{"compound": "monoclinic CaPb₃Ge₂O₈", "space_group": "C2, No. 5", "system": "+1% uniaxial deformation along [010]", "method": "r2SCAN meta-GGA", "average volume per atom [Å^3/atom]": 15.4}
{"compound": "rhombohedral MgZnBi₄Se₈", "space_group": "R3m, No. 160", "method": "r2SCAN meta-GGA", "average volume per atom [Å^3/atom]": 29.3}
{"compound": "orthorhombic TiNiPtCu", "space_group": "Pmmm, No. 47", "system": "P = 6 GPa", "method": "MACE-MPA-0 (machine-learned potential)", "average volume per atom [Å^3/atom]": 13.0}
{"compound": "orthorhombic PbO₂", "space_group": "Pnma, No. 62", "system": "(010) in-plane biaxial strain of -0.75%", "method": "DFT (PBEsol)", "average volume per atom [Å^3/atom]": 13.3, "measured": "unstrained PbO2 (P42/mnm): volume = 13.88 Å³/atom (diffraction)"}
{"compound": "C10H24P2O4", "space_group": "C2/m", "method": "PET-MAD-S 1.6+D3(BJ) (machine-learned potential)", "average volume per atom [Å^3/atom]": 9.2}
{"compound": "triclinic C₄H₈N₁₀O₈", "space_group": "P1̄, No. 2", "method": "HSE06+D3(BJ)", "average volume per atom [Å^3/atom]": 9.8, "measured": "volume = 9.79 Å³/atom (296 K, diffraction)"}
{"compound": "trigonal Ta₄Nb₅", "space_group": "P3̄m1, No. 164", "method": "HSE12s", "average volume per atom [Å^3/atom]": 17.9}
{"compound": "MgTiO3", "space_group": "R32", "system": "R32 order with 12% unlike pairs", "method": "HSE06 hybrid DFT", "average volume per atom [Å^3/atom]": 10.8, "measured": "MgTiO3 (R-3): volume = 10.25 Å³/atom (diffraction)"}
{"compound": "orthorhombic YBiO₂Se", "space_group": "Cmcm, No. 63", "system": "(100) in-plane biaxial strain of -1.2%", "method": "DFT (PBEsol)", "average volume per atom [Å^3/atom]": 17.3}
{"compound": "monoclinic CoRhAs₂", "space_group": "P2₁/m, No. 11", "method": "mBEEF", "average volume per atom [Å^3/atom]": 13.9}
{"compound": "scheelite-type CaMoO4", "space_group": "I41/a", "system": "at 6 GPa", "method": "HSE06 hybrid DFT", "average volume per atom [Å^3/atom]": 12.3, "measured": "CaMoO4 (I41/a) at ambient pressure: volume = 12.99 Å³/atom (298 K, diffraction)"}
{"compound": "rhombohedral ZrTiSe₂H₂Br₂", "space_group": "R3m, No. 160", "system": "(0001) in-plane biaxial strain of -1.5%", "method": "PET-OMat-S+D3(BJ) (machine-learned potential)", "average volume per atom [Å^3/atom]": 17.1}
{"compound": "cubic CePt", "space_group": "Pm3̄m, No. 221", "method": "DFT (PBEsol)", "average volume per atom [Å^3/atom]": 21.5, "measured": "CePt (Cmcm): volume = 23.78 Å³/atom (diffraction)"}
{"compound": "tetragonal Mn₄WIn₃", "space_group": "P4/mmm, No. 123", "method": "DFT (PBEsol)", "average volume per atom [Å^3/atom]": 15.3}
{"compound": "SiGe2", "space_group": "C2221", "method": "DFT (PBEsol)", "average volume per atom [Å^3/atom]": 19.5}
{"compound": "tetragonal BaCaTe₂", "space_group": "P4/mmm, No. 123", "method": "r2SCAN meta-GGA", "average volume per atom [Å^3/atom]": 38.9}
{"compound": "monoclinic Ir₅NiGe₄", "space_group": "Pm, No. 6", "method": "HSE06 hybrid DFT", "average volume per atom [Å^3/atom]": 15.5}
{"compound": "BaSrCrNbO6", "space_group": "F-43m", "system": "spins alternating (111) planes", "method": "GAM", "average volume per atom [Å^3/atom]": 13.2}
{"compound": "cubic CaZrIrAl", "space_group": "F4̄3m, No. 216", "method": "r2SCAN meta-GGA", "average volume per atom [Å^3/atom]": 18.1}
{"compound": "orthorhombic Cd₇HgSeTe₇", "space_group": "Pmm2, No. 25", "method": "HSE06 hybrid DFT", "average volume per atom [Å^3/atom]": 34.6}
{"compound": "orthorhombic Ni₂Pd₄Ge₃", "space_group": "Amm2, No. 38", "system": "(001) in-plane biaxial strain of +1%", "method": "MACE-MPA-0 (machine-learned potential)", "average volume per atom [Å^3/atom]": 14.6}
{"compound": "monoclinic Ga₂Al₆N₆AsP", "space_group": "Cm, No. 8", "method": "SOGGA", "average volume per atom [Å^3/atom]": 12.8}
{"compound": "monoclinic In₂HfBr₂I₄", "space_group": "C2/m, No. 12", "method": "r2SCAN meta-GGA", "average volume per atom [Å^3/atom]": 38.5}
{"compound": "trigonal Rh₂Pt₇", "space_group": "P3̄1m, No. 162", "method": "HISS", "average volume per atom [Å^3/atom]": 14.7}